Simulation summary

rev-vdW-DF2 predicts that FeSe (P4/nmm, tetragonal) (+3% uniaxial strain along [110], other dimensions held) (remark: doubtful) has an electronic density of states near the Fermi level (within about 0.2 eV) of 0.724 states/eV per atom, a mean carrier speed at the Fermi energy of 2.452 10⁵ m/s, a strain-induced change in total energy of 7.294 meV/atom and a σ (uniaxial, tension positive) of 4.224 GPa.
MACE-MPA-0 (machine-learned potential) gives In2GaAlS6 (P-6m2, hexagonal) a C44 of 36.53 GPa.
HSE06 gives Zn2GeSe3 (P3m1, trigonal) a calculated E_gap of 1.41 eV.
GFN1-xTB (tight binding) predicts that CaGa4O7 (C2/c, monoclinic) (+1% biaxial strain in the (001) plane) has a strain-induced change in total energy of 1.194 meV/atom and a mean in-plane normal stress in the tension-positive convention of 1.428 GPa.
PW91 predicts that rock-salt PbSe (remark: without LO-TO splitting) has a highest Γ-point phonon frequency of 41 1/cm. As measured, it has a zone-centre TO phonon of 44 cm⁻¹ (NaCl type, 77 K).
CHGNet 0.3.0 (machine-learned potential) gives NaCl-type CdS a mean atomic volume of 20.8 A^3/atom. In the lab, CdS (F-43m) shows a volume of 24.81 Å³/atom (diffraction).
rev-vdW-DF2 predicts that Hf3GeSn2 (P-6m2, hexagonal) has a mean atomic volume of 22.9 A^3/atom.
PBE predicts that TiSnPt2S8 (C2/m) has a mean atomic volume of 21.6 A^3/atom.
EAM (force field) gives W3Ta3Co7 (R3m, rhombohedral) an arithmetic mean of the Voigt and Reuss shear moduli of 73.94 GPa, a VRH Young's modulus of 197.4 GPa, a C11 of 328.6 GPa, a C12 of 157.6 GPa, a C13 of 127.7 GPa and a C33 of 310.9 GPa.
PBEsol gives In3GaPAs3 (Pmm2) (+1.5% uniaxial strain along [100], other dimensions held) a mean nearest-neighbor separation of 2.557 Å, a smallest first-neighbour distance of gallium of 2.500 Å and a maximum distance from Ga to its first-shell neighbors of 2.509 Å.
Stillinger-Weber (force field) gives Cd3Hg3Se2Te4 (P3m1) (remark: without LO-TO splitting) a highest Γ-point phonon frequency of 236 1/cm.
PBEsol gives HfSn (Pm-3m, cubic) a mean atomic volume of 21.4 A^3/atom. In experiments on HfSn (P213), the volume is 21.88 Å³/atom (diffraction).